With r²SCAN+rVV10, we obtain for Re2MoS3Se2Te (Cm) a V/N of 20 Å^3/atom.
Calculations on PtFrF$_6$ (R-3m, rhombohedral) (-1% biaxial strain in the (0001) plane) with PBEsol (remark: doubtful: two programs disagree under PBEsol) yield a V/N of 19 Å^3/atom.
With r2SCAN, we obtain for IrPbNaH$_6$ (P3m1, trigonal) a V/N of 12 Å^3/atom.
With LDA, we obtain for HgHf$_5$ (P4/mmm, tetragonal) a V/N of 21 Å^3/atom.
Calculations on Al$_8$CuRhW$_2$ (P312, trigonal) with PBEsol yield a V/N of 15 Å^3/atom.
With HSE06, we obtain for InB2P3 (P3m1) a V/N of 16 Å^3/atom.
With SevenNet-0 (machine-learned potential), we obtain for SnRhIrTi (I-4m2, tetragonal) a V/N of 16 Å^3/atom.
Calculations on TaCuO$_3$ (C2/m, monoclinic) with MACE-MPA-0 (machine-learned potential) yield a V/N of 15 Å^3/atom.
Calculations on SnIn$_2$CdAs$_4$ (I-42m, tetragonal) with PBEsol yield a V/N of 28 Å^3/atom.
Calculations on Al$_2$GaN$_3$ (I4/mmm, tetragonal) (at 5 GPa) with r²SCANh yield a V/N of 8 Å^3/atom.
With PET-OMat-S (machine-learned potential), we obtain for W$_2$Ta$_3$ (I4/mmm, tetragonal) a V/N of 17 Å^3/atom.
With r²SCAN+rVV10+SOC, we obtain for Zr2WV3 (R-3m) a V/N of 17 Å^3/atom.
Experimentally, TiO2 (P42/mnm) has a volume of 10.39 Å³/atom (300 K, diffraction). Calculations on TiO2 (P3221) with LDA yield a V/N of 19 Å^3/atom.
With PET-MAD-S 1.6 (machine-learned potential), we obtain for In$_2$SbAlP$_3$As (Pm, monoclinic) a V/N of 25 Å^3/atom.
With PBEsol, we obtain for Al2B2PAs3 (Cm) a V/N of 17 Å^3/atom.
With HSE06, we obtain for Sn$_2$W (I4/mcm, tetragonal) a V/N of 21 Å^3/atom.
As measured, unstrained Ir3Ti (Pm-3m) has a volume of 14.21 Å³/atom (diffraction). With OFR2, we obtain for L12 Ir$_3$Ti (Pm-3m, cubic) (+2% biaxial strain in the (001) plane) a V/N of 14 Å^3/atom.
In experiments on SnHgCu2Se4 (I-42m), the volume is 24.25 Å³/atom (diffraction). Calculations on stannite-type SnHgCu$_2$Se$_4$ with r2SCAN yield a V/N of 25 Å^3/atom.
Calculations on Pb$_4$BeSSe$_4$ (R3m, rhombohedral) with HSE06 yield a V/N of 33 Å^3/atom.
Measurements on unstrained Ga2Se2Te (I41md) find a volume of 28.26 Å³/atom (diffraction). With PET-OMat-S (machine-learned potential), we obtain for Ga$_2$Se$_2$Te (I4$_1$md, tetragonal) (+4.5% biaxial strain in the (100) plane) a V/N of 33 Å^3/atom.
Calculations on Li$_2$KAs (R-3m, rhombohedral) with r2SCAN yield a V/N of 24 Å^3/atom.
Calculations on GaB4N3P2 (Imm2) with optB88-vdW yield a V/N of 9 Å^3/atom.
In experiments on FeAl (Pm-3m), the volume is 12.32 Å³/atom (diffraction). Calculations on iron monoaluminide (Pm-3m, cubic) with r²SCAN+rVV10 yield a V/N of 12 Å^3/atom.
With r2SCAN, we obtain for Al$_5$Rh$_3$Pt$_2$ (P4/mmm, tetragonal) a V/N of 14 Å^3/atom.